{"compound": "NaLaFe4P4", "space_group": "P4/mmm", "system": "no spin", "method": "r2SCAN+rVV10", "theoretical band gap [eV]": 0.00}
{"compound": "Ga3 P1 Se3", "space_group": "Pc", "method": "r2SCAN", "theoretical band gap [eV]": 1.34}
{"compound": "Ga1 H4 In1 Rb2", "space_group": "Amm2", "method": "HSE06", "theoretical band gap [eV]": 1.49}
{"compound": "K3SbO4", "space_group": "Pmn21", "method": "DD-r2SCANH with spin-orbit coupling", "theoretical band gap [eV]": 6.98}
{"compound": "Ag1 Li5 S3", "space_group": "Imm2", "method": "HSE06", "theoretical band gap [eV]": 3.67}
{"compound": "Ca2 Cs1 Nb3 O10", "space_group": "P4/mmm", "method": "HSE06", "theoretical band gap [eV]": 3.00, "observed": "Ca2 Cs1 Nb3 O10 (Pna21): band gap 3.65 eV (powder, diffuse reflectance)"}
{"compound": "Au1 Ce1 Pt1", "space_group": "C2/m", "method": "r2SCAN+rVV10", "theoretical band gap [eV]": 0.00}
{"compound": "BaSi3P2S4", "space_group": "P1", "method": "HSE06", "theoretical band gap [eV]": 2.33}
{"compound": "Al1 Mn1 Ru1", "space_group": "P3m1", "method": "r2SCAN", "theoretical band gap [eV]": 0.00}
{"compound": "Ba2Cd2Sb3", "space_group": "C2/m", "method": "HSEsol", "theoretical band gap [eV]": 0.48}
{"compound": "LuCuO2", "space_group": "P63/mmc", "method": "HSE06", "theoretical band gap [eV]": 3.91}
{"compound": "K3CuC4", "space_group": "P63/mmc", "method": "HSE06", "theoretical band gap [eV]": 3.98}